Calculated properties

1. Zr2N2ClBr, Bi-on-Zr substitution (Bi_{Zr}) (site 1 of 2) in a sheet, sublattice concentration 1/8: HSEsol (remark: doubtful) conduction band minimum below the vacuum level 6.74 eV
2. rock-salt ScN: PBE ΔE_f -1.92 eV atom⁻¹; vs lab value: formation enthalpy -285 kJ/mol, or -1.48 eV/atom (298 K)
3. ScInN2 [P3m1]: PBEsol G_VRH 46.77 GPa, Hill-averaged Young's modulus 126.2 GPa, elastic stiffness constant C11 224.6 GPa, elastic stiffness constant C12 124.2 GPa, elastic stiffness constant C13 106.8 GPa
4. In2AsSb (11-20) surface [R3m], 8.9 Å thick layer: PBE+D3(BJ) (remark: doubtful: it includes the strain energy of another functional's geometry) surface energy per unit area 0.53 J/m²
5. BaPbS2 (11-20) surface [R-3m], 4.3 Å thick layer: HSE06@PBE calculated E_g (direct) 3.241 eV
6. Co2PdNi (110) surface [Pmmm], 8.3 Å thick layer: r²SCAN net magnetization 1.24 Bohr magnetons per atom
7. Hg2ZnCdTe4 [I-42m]: PBEsol volumetric mass density 6.912 g/cc, mean nearest-neighbour (NN) spacing 2.706 Å, unit cell dimension a 6.403 Å, unit cell dimension c 12.77 Å, mean bond length at the Zn site for 4-fold coordination 2.639 Å, mean bond length at the Cd site for 4-fold coordination 2.819 Å
8. SrZrO2 [R3m]: MACE-MPA-0 (machine-learned potential) ΔE_f -2.60 eV atom⁻¹
9. TaNb2WO8 (010) surface [Cmm2], 7.0 Å thick layer: PBEsol mean nearest-neighbour (NN) spacing 1.933 Å, slab thickness between the outermost nuclei 7.106 Å, shortest interatomic distance 1.852 Å
10. TiCrCl6 [R3], ultrathin sheet, 2 monolayers: rev-vdW-DF2 conduction band minimum below the vacuum level 5.34 eV
11. MgZnO2 [P4/mmm]: LDA atomic volume 9.2 A^3/atom
12. alpha-PbO2-type GeO2 (100) surface, 4.4 Å thick layer: HSE06@PBE calculated E_g (direct) 3.783 eV; vs lab value: bulk GeO2 (rutile, P42/mnm): band gap 4.6 eV (single crystal, spectroscopic ellipsometry)
13. Al3Ni2 [R-3m], Cu-on-Ni substitution (Cu_{Ni}), 25% Cu-doped: PBE average DOS within approximately ±0.4 eV of the Fermi level 0.617 states/eV per atom
14. AlGa2Se2S, ultrathin sheet: LDA ionization energy 6.00 eV
15. C11b WSi2, neutral O in an interstitial position (O_{i}), in-plane strain: +1% biaxial, plane: (001), cell size: 27 atoms, μ_W at the W-rich limit: PBE E_f 1.63 eV
16. hexagonal GaN (10-10) surface, 8.3 Å thick layer: vdW-DF2 conduction band minimum below the vacuum level 4.30 eV; vs lab value: electron affinity 4.06 eV ((10-10) face, scanning tunnelling spectroscopy in vacuum)
17. Hf2Zr2Se5S3, sheet: PBE mean nearest-neighbour (NN) spacing 2.609 Å, distance between the outermost atomic planes 3.217 Å, unit cell dimension a 7.478 Å, b-axis length 12.95 Å, mean bond length at the Se site for 3-fold coordination 2.694 Å, mean bond length at the S site for 3-fold coordination 2.566 Å
18. dhcp Al (0001) surface, 11.6 Å thick layer: EAM (force field) surface energy per unit area 0.85 J/m²; vs lab value: Al (Fm-3m): mean surface energy 1.14 J/m² (in ultra high vacuum or helium)
19. PtAu2Cu9 (0001) surface [P-3m1], 19.2 Å thick layer: PBE (remark: doubtful: it includes the strain energy of another functional's geometry) surface energy per unit area 1.44 J/m²
20. monoclinic ZrO2 [P21/c], (010) surface, 10.5 Å film: PBE calculated energy gap 1.99 eV; vs lab value: bulk ZrO2 (P21/c): band gap 5.5 eV
21. In4Se3S, sheet: r²SCAN (remark: doubtful) conduction band minimum below the vacuum level 4.27 eV
22. SnSTe (001) surface [F-43m], 16.9 Å thick layer: PBEsol workfunction 5.05 eV
23. SnSi5 [P3m1], Bi-on-Sn substitution (Bi_{Sn}), sublattice concentration 1/4: PBEsol substitution energy 0.95 eV
24. W3S4Se2, ultrathin sheet: r²SCAN (remark: doubtful) ionization energy 5.93 eV